At the B3LYP+D3(BJ) level, the (11-20) surface of delafossite CuGaO2 (R-3m) (5.9 Å film) shows a computed minimum direct band gap of 2.487 eV. When bulk CuGaO2 (Pna21) is measured, the band gap is 1.47 eV (powder, diffuse reflectance absorption edge).
At the PET-OMAD-S (machine-learned potential) level, the (11-20) facet of ZrWN2 (P-6m2) (5.5 Å film) shows a surface energy γ of 1.06 J m⁻².